Experimentally, C16H4Cl4N4 (P-1) at ambient pressure has a volume of 12.89 Å³/atom (296 K, diffraction).
Q: What does rVV10 give for C₁₆H₄Cl₄N₄ (space group P1̄) (at 1.5 GPa)?
A: The V/N is 11.5 A^3/atom.

Task: estimate the MEAM (force field) result for TiCo (space group Pm3̄m).
Answer: V/N 12.5 A^3/atom

In the lab, C12H12CrO6 (R3) at ambient pressure shows a volume of 10.30 Å³/atom (293 K, diffraction).
Task: estimate the PET-OMAD-S+D3(BJ) (machine-learned potential) result for C₁₂H₁₂CrO₆ (space group R3) (at 0.5 GPa).
Answer: V/N 9.3 A^3/atom

Q: What does r²SCAN give for InGaS₃ (space group P6₁)?
A: The V/N is 23.9 A^3/atom.

Q: What does SevenNet-l3i5 (machine-learned potential) give for La₂PtCuAl₄ (space group Amm2)?
A: The V/N is 21.0 A^3/atom.

Task: estimate the GGA-PBEsol result for MnTiF6 (space group R-3).
Answer: V/N 14.1 A^3/atom

Task: estimate the GGA-PBEsol result for SrLi2Pd (space group Cmcm).
Answer: V/N 22.8 A^3/atom

Task: estimate the r²SCAN result for Pt₂Ag (space group Cmmm).
Answer: V/N 15.8 A^3/atom

In experiments on Cu2ZnSnS4 (I-4), the volume is 20.02 Å³/atom (293 K, diffraction).
Task: estimate the PET-OMat-S+D3(BJ) (machine-learned potential) result for Cu₂ZnSnS₄ (space group Pmn2₁).
Answer: V/N 19.5 A^3/atom

Task: estimate the SevenNet-0 (machine-learned potential) result for MgLaNO (space group Pca2₁).
Answer: V/N 15.9 A^3/atom

Q: What does EAM (force field) give for Ti₅Cu₃Pt₂ (space group P3m1)?
A: The V/N is 15.3 A^3/atom.

Task: estimate the GGA-PBEsol result for HfRhGa (space group P6̄2m).
Answer: V/N 16.2 A^3/atom

Q: What does r2SCAN+rVV10 give for Ge₃Si₂C₃ (space group P6̄m2)?
A: The V/N is 18.0 A^3/atom.

When unstrained TaSi2 (P6422) is measured, the volume is 14.47 Å³/atom (diffraction).
Q: What does PET-OMAD-S (machine-learned potential) give for TaSi₂ (space group C2/m) (-3% uniaxial deformation along [001])?
A: The V/N is 15.6 A^3/atom.

Q: What does MS-B86bl give for IrPt (space group R-3m)?
A: The V/N is 14.4 A^3/atom.

Task: estimate the GGA-PBEsol result for Sn₆Si₃C (space group I4̄m2) (at 1 GPa).
Answer: V/N 25.4 A^3/atom

Q: What does GGA-PBEsol give for Sc₄GaSeS₂ (space group P2/m)?
A: The V/N is 18.4 A^3/atom.

Q: What does GGA-PBEsol give for Cu₇S₅SeTe (space group R3m)?
A: The V/N is 18.1 A^3/atom.

As measured, AgGaTe2 (I-42d) has a volume of 29.51 Å³/atom (diffraction).
Task: estimate the CHGNet 0.3.0 (machine-learned potential) result for chalcopyrite AgGaTe₂ (remark: doubtful: it relaxed to a cell whose proportions differ from the given one's by over 8%).
Answer: V/N 31.0 A^3/atom

Q: What does N12 give for Ti₂TaNb₅ (space group P4₂/mmc)?
A: The V/N is 17.4 A^3/atom.

Task: estimate the r2SCAN+rVV10 result for Sc₃Ga₂N₅ (space group I4̄m2).
Answer: V/N 13.2 A^3/atom

Q: What does HSE give for SrB₂PbO₆ (space group R3̄) (+1.5% biaxial strain parallel to (0001))?
A: The V/N is 12.8 A^3/atom.

Experimentally, Ni3Sn (Fm-3m) at ambient pressure has a volume of 13.37 Å³/atom (diffraction).
Task: estimate the GGA-PBEsol result for D03 Ni₃Sn (at 4 GPa).
Answer: V/N 12.2 A^3/atom

Task: estimate the MACE-MPA-0+D3(BJ) (machine-learned potential) result for MgZnGeO₄ (space group Cm).
Answer: V/N 11.4 A^3/atom